{"formula": "HgBeS2", "sg": "P4/mmm, No. 123", "xc": "PBEsol", "D_calc [g cm⁻³]": 6.606, "mean NN distance [Å]": 2.570, "lattice parameter along the a axis [Å]": 3.658, "unit cell dimension c [Å]": 5.140, "mean bond length between the Be site and its 6 nearest neighbours [Å]": 2.581}
{"formula": "CuAl", "sg": "Pm-3m", "xc": "PBEsol", "D_calc [g cm⁻³]": 5.776, "mean NN distance [Å]": 2.566, "lattice parameter along the a axis [Å]": 2.964, "mean bond length between the Al site and its 8 nearest neighbours [Å]": 2.566, "experiment": "CuAl (η, C2/m): density = 5.31 g/cm³"}
{"formula": "Rb2MgC2O6", "sg": "R-3m", "xc": "PBEsol", "D_calc [g cm⁻³]": 3.652, "mean NN distance [Å]": 1.647, "lattice parameter along the a axis [Å]": 5.224, "unit cell dimension c [Å]": 18.20, "mean bond length between the Rb site and its 6 nearest neighbours [Å]": 2.814}
{"formula": "ordered In0.2Ga0.8P", "sg": "I-4m2, No. 119", "xc": "PBEsol", "D_calc [g cm⁻³]": 4.319, "mean NN distance [Å]": 2.378, "lattice parameter along the a axis [Å]": 3.901, "unit cell dimension c [Å]": 27.72, "mean bond length between the P site and its 4 nearest neighbours [Å]": 2.394}
{"formula": "Ba2FeNbO6", "sg": "I4/mmm, No. 139", "xc": "r²SCAN", "D_calc [g cm⁻³]": 6.458, "mean NN distance [Å]": 2.180}
{"formula": "ordered Sn0.25Si0.75", "sg": "R-3m, No. 166", "xc": "PBE", "D_calc [g cm⁻³]": 3.513, "mean NN distance [Å]": 2.430, "lattice parameter along the a axis [Å]": 4.070, "unit cell dimension c [Å]": 40.12, "mean bond length between the Sn site and its 4 nearest neighbours [Å]": 2.567}
{"formula": "Pb2ZrSnO6", "sg": "Fmm2, No. 42", "xc": "PBE", "D_calc [g cm⁻³]": 8.222, "mean NN distance [Å]": 2.161}
{"formula": "marcasite-type OsP2", "xc": "PBE", "D_calc [g cm⁻³]": 9.331, "mean NN distance [Å]": 2.289, "lattice parameter along the a axis [Å]": 5.130, "b lattice parameter [Å]": 5.937, "unit cell dimension c [Å]": 2.947, "mean bond length between the P site and its 4 nearest neighbours [Å]": 2.352, "experiment": "density = 9.541 g/cm³ (x-ray), a = 5.084, b = 5.874, c = 2.904 Å (120 K, diffraction, on the paper's own axes)"}
{"formula": "TiAlO3", "sg": "R3c", "xc": "r²SCAN", "D_calc [g cm⁻³]": 4.293, "mean NN distance [Å]": 1.897, "lattice parameter along the a axis [Å]": 4.972, "mean bond length between the Ti site and its 6 nearest neighbours [Å]": 2.054}
{"formula": "ordered Mg0.75Cd0.25O", "sg": "Pm-3m, No. 221", "case": "+2% biaxial strain in the (001) plane", "xc": "PBEsol", "D_calc [g cm⁻³]": 4.757, "mean NN distance [Å]": 2.165, "distance from oxygen to the closest atom in its first coordination shell [Å]": 2.165, "largest O–ligand distance in the first coordination shell [Å]": 2.242, "strain perpendicular to the (001) plane [%]": -1.496}
{"formula": "HfNbVIrO8", "sg": "Pmmm", "xc": "PBEsol", "D_calc [g cm⁻³]": 7.982, "mean NN distance [Å]": 1.976, "lattice parameter along the a axis [Å]": 3.123, "b lattice parameter [Å]": 6.535, "unit cell dimension c [Å]": 6.549, "mean bond length between the Ir site and its 6 nearest neighbours [Å]": 1.984}
{"formula": "MoRe3", "sg": "P63/mmc, No. 194", "xc": "PBEsol", "D_calc [g cm⁻³]": 18.37, "mean NN distance [Å]": 2.749, "lattice parameter along the a axis [Å]": 5.518, "unit cell dimension c [Å]": 4.489, "shortest interatomic distance involving Mo [Å]": 2.756}
{"formula": "ordered WS1.5Se0.5", "sg": "P-3m1, No. 164", "case": "P-3m1 order with 5% unlike pairs", "xc": "r2SCAN+D3(BJ)", "D_calc [g cm⁻³]": 8.083, "mean NN distance [Å]": 2.427, "lattice parameter along the a axis [Å]": 3.200, "unit cell dimension c [Å]": 25.15}
{"formula": "Mg3Sb2P4", "sg": "P-43m, No. 215", "xc": "r²SCAN", "D_calc [g cm⁻³]": 3.180, "mean NN distance [Å]": 2.637, "lattice parameter along the a axis [Å]": 6.126, "mean bond length between the Mg site and its 4 nearest neighbours [Å]": 2.643}
{"formula": "Ba3SrCo4O12", "sg": "Pm, No. 6", "case": "spins alternating (001) planes", "xc": "PBEsol", "D_calc [g cm⁻³]": 6.132, "mean NN distance [Å]": 2.028}
{"formula": "Ta3Te5Se", "sg": "Cm, No. 8", "xc": "PBE", "D_calc [g cm⁻³]": 9.116, "mean NN distance [Å]": 2.719, "lattice parameter along the a axis [Å]": 19.72, "b lattice parameter [Å]": 3.645, "unit cell dimension c [Å]": 6.388, "conventional unit-cell parameter β [deg]": 91.86}